{"compound": "Co3Ni3W2", "space_group": "Amm2", "method": "PET-OMat-S (machine-learned potential)", "remark": "without LO-TO splitting", "highest phonon wavenumber at q = 0 (without LO–TO splitting) [1/cm]": 279}
{"compound": "Zn3MgO4", "space_group": "Pmm2", "system": "-0.8% uniaxial strain along [100]", "method": "r²SCAN", "theoretical band gap [eV]": 1.69, "experimental value": "Mg0.25Zn0.75O (alloy, wurtzite, P63mc): band gap = 3.8 eV (film, 300 K, optical absorption)"}
{"compound": "Cd2ZnS3", "space_group": "C2", "system": "+2% biaxial strain in the (001) plane", "method": "PBEsol", "hole conductivity effective mass (directional harmonic mean) [m_0]": 0.295, "elastic strain energy [meV/atom]": 4.294, "half-trace of the in-plane stress tensor (compression negative) [GPa]": 1.591}
{"compound": "SnSi4", "space_group": "R3m", "system": "on the lattice of GeSi4", "method": "PBEsol", "remark": "without LO-TO splitting", "highest phonon wavenumber at q = 0 (without LO–TO splitting) [1/cm]": 525}